First-principles data

## chalcopyrite AgAlS2 (space group I-42d), +2% uniaxial strain along [001]
vdW-DF-C09 results
calculated bandgap: 2.05 eV
observed: unstrained AgAlS2 (I-42d): band gap 3.13 eV (single crystal, room-temperature gap)

## tetragonal Ca1 Ni1 P2 Pd1 (space group I-4m2, tetragonal), ε_[001] = +1.2%, uniaxial
HSE06 results
density of states within about 0.2 eV of the Fermi energy: 0.320 states/eV per atom
strain energy per atom: 1.240 meV atom⁻¹
σ_uniaxial (tensile > 0): 2.209 GPa

## tetragonal CdS (cadmium sulfide) (space group P42/mnm, tetragonal), ε_[110] = -3.6%, uniaxial
r²SCAN results
lattice parameter a: 7.033 Å
unit-cell parameter c: 4.258 Å
mass density: 4.561 g/cc
average distance from each atom to its closest neighbor: 2.509 Å
d_min(S–first shell): 2.501 Å
longest center-to-vertex distance in the S coordination polyhedron: 2.579 Å
observed: unstrained CdS (P63mc): density 4.82 g/cm³ (300 K)

## trigonal As1 Hg1 P1 (space group P3m1, trigonal)
rVV10 results
calculated bandgap: 0.28 eV

## TiTa4 (space group R-3m)
PET-OMat-S (machine-learned potential) results
remark: without LO-TO splitting
ω_max(Γ): 171 cm^-1

## rhombohedral InTe (indium monotelluride) (space group R-3m, rhombohedral), ε_biax = -1.6% in the (0001) plane
r2SCAN+D3(BJ) results
V/N: 35.3 Å³ per atom
observed: unstrained InTe (Fm-3m): volume 29.22 Å³/atom (diffraction)

## tetragonal Ge6 Pb1 Si1 (space group I-4, tetragonal), ε_biax = +2% in the (001) plane
r²SCAN results
lattice parameter a: 5.913 Å
unit-cell parameter c: 11.41 Å
mass density: 5.586 g/cc
average distance from each atom to its closest neighbor: 2.496 Å
d_min(Pb–first shell): 2.695 Å
longest center-to-vertex distance in the Pb coordination polyhedron: 2.695 Å

## TiSiCSn (space group R3m)
HSE06 results
V/N: 17.9 Å³ per atom

## trigonal Cd3 Hg1 S6 Zn2 (space group P3m1, trigonal)
r2SCAN+D3(BJ) results
hole conductivity effective mass (directional harmonic mean): 0.455 m0

## rhombohedral F6 Mo1 V1 (space group R-3, rhombohedral)
HSE06 results
lattice parameter a: 5.314 Å
unit-cell parameter c: 13.79 Å
mass density: 3.854 g/cc
average distance from each atom to its closest neighbor: 1.954 Å
d_min(F–first shell): 1.941 Å
longest center-to-vertex distance in the F coordination polyhedron: 2.046 Å

## tetragonal Ag2 In2 Sb1 Sn1 (space group P4mm, tetragonal)
PBEsol results
heat of formation: 0.03 eV per atom

## Ba4Sc4AsP3 (space group I4mm)
r²SCAN results
V/N: 32.7 Å³ per atom

## orthorhombic Hg3 Mg1 S2 Se2 (space group Fmm2, orthorhombic)
HSE06 results
calculated bandgap: 1.00 eV

## rhombohedral Pb3 Se2 Sn2 Te3 (space group R3m, rhombohedral)
PET-OMat-S (machine-learned potential) results
VRH shear modulus G: 13.58 GPa
polycrystalline Young's modulus (Hill): 35.89 GPa
stiffness matrix element C11: 60.34 GPa
stiffness matrix element C12: 24.17 GPa
stiffness matrix element C13: 25.15 GPa
stiffness matrix element C33: 38.29 GPa

## orthorhombic Bi1 Cd1 P1 Si1 (space group I212121, orthorhombic)
MACE-MPA-0 (machine-learned potential) results
remark: doubtful: it relaxed to a cell whose proportions differ from the given one's by over 8%
VRH shear modulus G: 10.64 GPa
polycrystalline Young's modulus (Hill): 29.66 GPa
Poisson's ratio νH in the Hill approximation: 0.394
longitudinal acoustic velocity (polycrystalline average): 3.240 km/s
speed of sound (shear waves, polycrystal): 1.355 km/s
Debye temperature from elastic constants: 151.6 K

## cubic Ga1 La3 O1 (space group Pm-3m, cubic), at the lattice parameters of La3AlO
PBEsol results
calculated bandgap: 0.00 eV